First-principles data

A nanosheet of Hf₂ZrSnS₈ was studied in LDA, where its ionization potential equals 6.6 eV. Within PBE, SmFe₂SiC [Cmcm] is found to have a volume of 14 Å³ per atom. VNbS₄ [P2/m] was studied in PET-OMat-S (machine-learned potential), where its formation energy equals -0.8 eV per atom. Hf3ZrNb2N6 [P3m1] was studied in PET-OMat-S (machine-learned potential), where its elastic constant C44 equals 171.4 GPa, its Poisson's ratio (Hill average) equals 0.288, its longitudinal speed of sound in a polycrystal equals 6.247 km/s, its transverse speed of sound in a polycrystal equals 3.407 km/s and its elastic Debye temperature equals 500.6 K. Within MACE-MPA-0+D3(BJ) (machine-learned potential), Sc4HfZrO10 [Amm2] is found to have a bulk modulus of 162 GPa. Within PBEsol, ZrNb₂IrSi₄ [Pm] is found to have a density of 7.914 g/cm³, a mean distance to the nearest neighbour of 2.503 Å, a lattice constant a of 4.978 Å, a lattice constant b of 3.812 Å, a lattice constant c of 6.437 Å and a β of the conventional cell of 92.59 °. MoCrO₃S₃ [Pm] (under an applied pressure of 1.5 GPa) was studied in PBE+D3(BJ), where its longest distance from S to its first shell of neighbours equals 2.146 Å and its change in volume equals -9.982 %. Within r2SCAN, AgCuSnSe₃ [Cm] (under uniaxial strain of +1.5% in the [100] direction) (remark: doubtful) is found to have a density of states within about 0.2 eV of the Fermi level of 0.048 states/eV per atom. Sc4AlN5 [R-3m] was studied in SevenNet-l3i5 (machine-learned potential), where its formation energy equals -1.8 eV per atom. PbSe (lead selenide) [Cmcm] was studied in HSE06@PBE (remark: doubtful: the k-points may have missed a band edge, or a crossing of bands), where its calculated band gap equals 1.2 eV. Measurements on PbSe (Fm-3m) find a band gap of 0.27 eV (powder, diffuse reflectance). Within PBE+D3, NaAlS₂ [I4₁/amd] is found to have a calculated band gap of 2.1 eV. wurtzite InSb [P63mc] (+3.6% uniaxial strain along [11-20]) was studied in revPBE (remark: without LO-TO splitting), where its highest zone-center phonon frequency equals 158 cm⁻¹. Measurements on unstrained InSb (zincblende, F-43m) find a highest zone-centre phonon of 179.6 cm⁻¹ (300 K, polarized micro-Raman). AlBiFe₂O₆ [R3] was studied in CHGNet 0.3.0 (machine-learned potential), where its lowest optical phonon at the zone centre (negative if imaginary) equals 97.49 cm⁻¹. Within LAK, a nanosheet of HfZrTiSe₆ (+0.75% equibiaxial in-plane strain) is found to have an energy relative to the unstrained cell of 1.182 meV/atom and a mean in-plane stress, positive in tension of 0.647 N/m. Within PBEsol, body-centered cubic rubidium is found to have a density of 1.640 g/cm³, a mean distance to the nearest neighbour of 4.826 Å, a lattice constant a of 5.573 Å and a mean distance from the Rb site to its 8 nearest neighbours of 4.826 Å. As measured, it has a density of 1532 kg/m³ (bcc, 293 K) and a = 5.705 Å (bcc, 293 K). ScInN2 [P4/mmm] (-3% uniaxial strain along [110], other dimensions held) was studied in SevenNet-l3i5+D3(BJ) (machine-learned potential) (remark: without LO-TO splitting), where its highest zone-center phonon frequency equals 491 cm⁻¹. FePtPd₂Ni₄ [Pmm2] (ε_biax = +0.5% in the (010) plane) was studied in PBEsol, where its longest distance from Pt to its first shell of neighbours equals 2.735 Å and its strain normal to the (010) plane equals -0.589 %. Within rigid-ion Morse (force field), ordered Sn₀.₅Si₀.₅O₂ [Cmmm] (under uniaxial strain of -1.6% in the [100] direction) is found to have an energy relative to the unstrained cell of 2.648 meV/atom and a uniaxial stress, positive in tension of -5.298 GPa. Within PET-MAD-S 1.6+D3(BJ) (machine-learned potential), HgMg₂SeTe₂ [Imm2] is found to have a lowest optical phonon at the zone centre (negative if imaginary) of 24.33 cm⁻¹. Fe₄Co₃Pd [Im3̄m] (at the lattice parameters of Fe₄Co₃Ni) was studied in PBEsol, where its mean distance to the nearest neighbour equals 2.425 Å and its mean distance from the Pd site to its 8 nearest neighbours equals 2.425 Å. Within PBEsol, In₄Al₂N₅P [Cm] (ε_biax = +3.6% in the (001) plane) is found to have a longest distance from In to its first shell of neighbours of 2.450 Å and a strain normal to the (001) plane of -2.516 %. Within r2SCAN, PdNiGe₂ [Pmc2₁] (ε_biax = -1.5% in the (001) plane) is found to have a lattice constant a of 3.450 Å, a lattice constant b of 5.982 Å, a lattice constant c of 5.631 Å, a density of 8.869 g/cm³, a mean distance to the nearest neighbour of 2.393 Å and a shortest distance from Ge to its first shell of neighbours of 2.368 Å. Within PBE, MgCd2ZnS4 [I-4] is found to have a formation energy of -0.9 eV per atom. HfTi₃C₂N₂ [Pmm2] (under uniaxial strain of +3% in the [010] direction) was studied in PBEsol, where its longest distance from C to its first shell of neighbours equals 2.224 Å and its mean transverse strain equals -0.498 %. tetragonal PbTiO3 [P4mm] was studied in GW (G₀W₀@LDA), where its calculated band gap equals 3.2 eV. Within PBEsol, CuRhAl [Pmmm] is found to have a bulk modulus of 139 GPa. Within r²SCAN+rVV10, AgAlW2O8 [P2/c] (remark: doubtful: it includes the strain energy of another functional's geometry) is found to have a formation energy of -2.3 eV per atom. Within PBEsol, LaIn₂N₃ [P3̄m1] (remark: doubtful) is found to have a mean electronic relative permittivity of 11.00. Within WC, NbMn2Al [Fm-3m] (spins alternating (111) planes) (remark: doubtful: it includes the strain energy of another functional's geometry) is found to have an energy relative to the ferromagnetic start of 91.41 meV per Mn atom. Within PBE, a nanosheet of WTe₂ (tungsten ditelluride) (+2% equibiaxial in-plane strain) is found to have a calculated smallest direct gap of 0.783 eV. Within r2SCAN, spinel iron chromium sulfide (ε_biax = -1.5% in the (001) plane) (remark: not the ground state) is found to have a largest spin moment on one atom of 3.396 μB. Experiment gives FeCr2S4 (Fd-3m) an ordered moment of 3.69 μB (for Fe, at 4 K, by neutron diffraction, on a powder). Within PBE+D3(BJ), AlB₇P₈ [Imm2] is found to have a calculated smallest direct gap of 0.766 eV.